Ag2Al2SSe3 (space group C2), +1.2% uniaxial strain along [100] | GGA-PBEsol | computed band-gap energy 1.26 eV
tetragonal Al3AgAs2Te2 (space group P-4m2, No. 115), biaxial ε∥ = +1.6%, (100) plane | PBEsol+D3(BJ) | computed band-gap energy 0.63 eV
tetragonal Hg2ZnMgS4 (space group I-42m, No. 121) | GLLB-SC | computed band-gap energy 1.94 eV
rhombohedral ZnCd3BeTe5 (space group R3m, No. 160) | GGA-PBEsol | computed band-gap energy 0.86 eV
tetragonal MoTiCN (space group I-4m2, No. 119) | HSE06 | computed band-gap energy 0.00 eV
rhombohedral Ge3InGaTe6 (space group R3m, No. 160) | LDA | computed band-gap energy 0.00 eV
orthorhombic lithium chromite (space group Cmcm, No. 63) | r²SCAN | computed band-gap energy 2.73 eV
CaBiS2Cl (space group C2/m) | DD-RSH-CAM+SOC | computed band-gap energy 2.81 eV
GdYO2F2 (space group C2/m) | GGA-PBEsol | computed band-gap energy 3.64 eV
orthorhombic NbTi2Sb (space group Ama2, No. 40) | HSE06 | computed band-gap energy 0.00 eV
SrTa2S5O (space group Cm), +2% uniaxial strain along [001] | HSE06 | computed band-gap energy 2.09 eV
trigonal Ga2CuNiCo (space group P3m1, No. 156) | LAK | computed band-gap energy 0.00 eV
Ba2InO3Br (space group P4/nmm), +1% biaxial strain in the (001) plane | r²SCAN+D3(BJ) | computed band-gap energy 2.55 eV
trigonal TiSi3C4 (space group P3m1, No. 156), +2.4% uniaxial deformation along [1-100] | r²SCAN | computed band-gap energy 1.16 eV
tetragonal B3As2Sb (space group I-4m2, No. 119), biaxial ε∥ = -2%, (001) plane | evGW0@r²SCAN | computed band-gap energy 1.29 eV
hexagonal BiTiS2 (space group P-6m2, No. 187), applied [11-20]–[0001] shear of +5.4% | HSE06 | computed band-gap energy 0.00 eV
RbCa3ZnPAs2 (space group Pmm2) | r²SCANh | computed band-gap energy 0.92 eV
Ca2CuZnO4 (space group P4/mmm) | HSE06 | computed band-gap energy 0.00 eV
InGa4PAs4 (space group R3m), at 2 GPa | GW (G0W0@HSE06) | computed band-gap energy 1.42 eV
cubic MoBaO3, -0.5% uniaxial deformation along [001] | HSE06 | computed band-gap energy 0.00 eV
tetragonal scheelite BiVO4 (space group I41/a), +3% biaxial strain in the (110) plane, other dimensions held | HSE06 | computed band-gap energy 3.45 eV
zircon-type ScVO4 (space group I41/amd) | rSCAN | computed band-gap energy 2.96 eV; vs experiment: optical gap = 3.49 eV (77 K, lowest band of the luminescence excitation spectrum)
rhombohedral MoSeTe (space group R3m, No. 160), biaxial ε∥ = +1.5%, (0001) plane | rev-vdW-DF2 | computed band-gap energy 0.62 eV
trigonal Al6PAs2Sb3 (space group P3m1, No. 156) | HSE06 | computed band-gap energy 0.99 eV
cubic ZnCoRuHf (space group F-43m, No. 216), in the unit cell of HfRuCoAl | LDA | computed band-gap energy 0.00 eV
trigonal Zn3Cd3S5Se (space group P3m1, No. 156), in the unit cell of Mg3Zn3S5Se | GGA-PBEsol | computed band-gap energy 1.30 eV
tetragonal Zn2PBr (space group I-42d, No. 122), -1% uniaxial deformation along [001] | RS-DDH | computed band-gap energy 2.99 eV
tetragonal Ga5HfZr2 (space group I4mm, No. 107) | optB88-vdW | computed band-gap energy 0.00 eV
monoclinic ScPS2 (space group Cm, No. 8) | r²SCANh | computed band-gap energy 1.77 eV
Zr3PtAl3Ge2 (space group P-62m) | HSE06 | computed band-gap energy 0.00 eV
cubic FeTi3Co4 (space group Im-3m, No. 229) | WC | computed band-gap energy 0.00 eV
orthorhombic GaSc2N3 (space group Pmmm, No. 47) | HSE06 | computed band-gap energy 1.69 eV